Calculated properties

G0W0 from r²SCAN, before the exciton predicts that YAG garnet has a calculated band gap by G0W0, before the exciton of 7.44 eV.
DFT-HSE06 predicts that LiNi2O4 in Imma has a largest atomic moment of 0.85 μB, a magnetisation of 0.18 T and a lead of parallel spins over the best other order of -1 meV per magnetic atom.
r²SCAN+rVV10 predicts that Ca3PBr3 (210) in Pm-3m has a surface energy of 0.7 J/m².
diffusion Monte Carlo on cohesion (with LDA's fixed nodes) gives As2S5 (arsenic pentasulfide) in P-1 a cohesive energy by diffusion Monte Carlo of 2.89 eV per atom.
DFT-r2SCAN gives Ba10Gd2Y3Cu15O35 in P2/m a volume of 13 Å³ per atom.
DFT-r2SCAN gives Mg16ZnAl12 in I-43m (no spin) a bulk modulus of 55 GPa.
DFT-r2SCAN predicts that MgMnTi2O6 in R3 has a largest atomic moment of 4.04 μB, a magnetisation of 0.00 T and a lead of parallel spins over the best other order of -6 meV per magnetic atom.
r²SCAN+rVV10 predicts that 1T-chromium diselenide has a largest atomic moment of 2.65 μB, a magnetisation of 0.44 T, a size of the spin polarisation at Fermi level of 53 % and a lead of parallel spins over the best other order of 10.3 meV per magnetic atom.
As measured, Al4CO4 (Cmc21) has a volume of 12.46 Å³/atom (diffraction). DFT-r2SCAN predicts that Al4CO4 in Cmc21 has a volume of 12 Å³ per atom.
revTPSS gives ZrTa2C3 in Immm a volume of 12 Å³ per atom.
As measured, MnFeGaO4 (spinel, Fd-3m) has a saturation moment per atom of 0.119 μB (quenched). DFT-HSE06 gives MnFeGaO4 in Imma a largest atomic moment of 4.03 μB, a magnetisation of 0.00 T and a lead of parallel spins over the best other order of -115 meV per magnetic atom.
r²SCAN+rVV10 predicts that SrCaSn in Pnma has a net magnetic moment of 0.0 μB per atom.
r²SCAN+rVV10 predicts that TaNi2Te2 in Pnma has a calculated band gap of 0.0 eV.
When TeI (C2/m) is measured, the density is 5.57 g/cm³ (β, single crystal, observed density, direct density measurement). rev-vdW-DF2 gives beta-TeI in C2/m a density of 5.50 g/cm³ and an energy above competing phases of 0 meV/atom.
DFT-r2SCAN gives the (001) surface of Ca3SiBr2 in Immm a surface energy of 0.2 J/m².
DFT-r2SCAN predicts that Th2Tc2C3 in C2/m has a density of 10.71 g/cm³, an energy above competing phases of 53 meV/atom, a cohesive energy of 7.11 eV/atom and a states at Fermi level of 0.58 per eV per atom.
r²SCAN+rVV10 gives BiScTe3 (11-20) in R3m a surface energy of 0.7 J/m².
r²SCAN+U gives double perovskite Ca2FeWO6 in P21/c a net magnetic moment of 0.0 μB per atom.
r²SCAN+rVV10 predicts that Ac3SnI3 in I4132 has a volume of 42 Å³ per atom.
Measurements on YF3 (Pnma) find a cohesive energy of 6.14 eV per atom (heats of formation). diffusion Monte Carlo on cohesion (with LDA's fixed nodes) predicts that YF3 (yttrium fluoride) in Pm-3m has a cohesive energy by diffusion Monte Carlo of 6.20 eV per atom.
r²SCAN+rVV10 predicts that BaCa2As2 in P-3m1 has a formation energy of -1.4 eV per atom.
r²SCAN+rVV10 gives LiCu2SbS4 in I-4 a calculated least direct gap of 0.42 eV.
DFT-r2SCAN predicts that LaCr4Al8 in I4/mmm has a volume of 17 Å³ per atom.
r²SCAN+rVV10 gives LiAl2Te3I in Pma2 a shear modulus of 14 GPa and a Young's modulus of 36 GPa.
AFQMC on cohesion (against r²SCAN) predicts that ilmenite-type lithium metaarsenate has a correction by AFQMC to the cohesive energy of 0.06 eV per atom.
DFT-r2SCAN gives Fe3In3Sn4 in Im-3m a volume of 21 Å³ per atom.
HSE06 with spin-orbit coupling gives AgSc5S8 in F-43m a calculated band gap of 2.4 eV.
DFT-HSE06 predicts that SrYSi4N7 in P63mc has a calculated band gap of 4.2 eV.
r²SCAN+rVV10 predicts that Mg2Cd2Te3Se in C2 has a volume of 32 Å³ per atom.
DFT-PBEsol gives Tl2SnSb2Se6 in P-31m a net magnetic moment of 0.0 μB per atom.
r²SCAN+U gives Sr2CrTaO6 in Fm-3m a net magnetic moment of 0.0 μB per atom.
DFT-r2SCAN gives the (112) surface of TaFePd6 in P4/mmm a surface energy of 1.8 J/m².